Calculated properties

Rb2SbF5 (rubidium pentafluoroantimonate) (Cmcm, no. 63), (001) surface plane, 16.9 Å film / HSE06 / ionization potential (IP): 6.50 eV
Cu2SnS3 (dicopper tin trisulfide) (Cmc21, no. 36), (100) surface plane, 5.7 Å film / AM05 / ionization potential (IP): 5.46 eV [measured: Cu2SnS3 (Cc): ionisation energy = 5.18 eV (powder, photoemission yield spectroscopy)]
(11-20) NaFeO6I surface (P312, no. 149), 5.0 Å film / r2SCAN / ionization potential (IP): 6.85 eV
Rb2PdCl3I (Amm2), (110) surface, 6.2 Å film / r2SCAN / ionization potential (IP): 5.48 eV
Hf3S2SeTe3 (Cm, no. 8), two-dimensional structure, 1 layer / r2SCAN+D3(BJ) / ionization potential (IP): 4.87 eV
(110) Y2Sc2AlN5 surface (C2/m, no. 12), 12.1 Å film / LDA / ionization potential (IP): 3.30 eV
(100) TeSe5 surface (C2, no. 5), 10.5 Å film / HSE06@PBE / ionization potential (IP): 6.07 eV
(100) KAuCl2 surface (C2/m, no. 12), 12.2 Å film / HISS / ionization potential (IP): 7.72 eV
(010) In4NP2As surface (Cm, no. 8), 4.0 Å film / PBEsol / ionization potential (IP): 5.48 eV
(010) Rb2H2Te surface (C2/c, no. 15), 8.9 Å film / PBEsol / ionization potential (IP): 3.64 eV
MgSn3O4 (C2/m, no. 12), two-dimensional structure, 2 layers / LDA / ionization potential (IP): 4.73 eV
(010) LaPSe surface (Pnma, no. 62), 11.6 Å film / HISS+SOC / ionization potential (IP): 4.50 eV
ZrS2 (zirconium disulfide), two-dimensional structure / vdW-DF3-opt2 / ionization potential (IP): 6.59 eV
(11-20) beta-strontium cyanamide surface (R-3m, no. 166), 7.9 Å film / HSE06 / ionization potential (IP): 4.80 eV
(100) PbClI surface (P4/nmm, no. 129), 14.2 Å film / mBEEF / ionization potential (IP): 6.88 eV
(010) YMoN3 surface (P21/m, no. 11), 5.4 Å film / PBEsol / ionization potential (IP): 4.09 eV
(11-20) In3GaAs4 surface (P3m1, no. 156), 10.5 Å film / r2SCAN+D4 / ionization potential (IP): 5.23 eV
(110) BeGeAs2 surface (I-42d, no. 122), 15.3 Å film / MS2 / ionization potential (IP): 5.23 eV
Cd4ZnS5, (010) film, about 10 Å thick ({110} on the underlying cubic axes) / HSEsol / ionization potential (IP): 6.60 eV
(100) RbICl surface (P-1, no. 2), 4.6 Å film / PBEsol / ionization potential (IP): 5.41 eV
Cu2HfSe3 (P21/m, no. 11), two-dimensional structure, 2 layers / vdW-DF-C09 / ionization potential (IP): 5.00 eV
Cd3Zn2Se2Te3 (R3m), (11-20) surface, 8.7 Å film / r2SCAN / ionization potential (IP): 5.67 eV
PbMn2Br6 (C2/m, no. 12), two-dimensional structure, 2 layers / LDA / ionization potential (IP): 6.20 eV
PbAt2 (P63mc, no. 186), two-dimensional structure, 4 layers / HISS+SOC / ionization potential (IP): 5.41 eV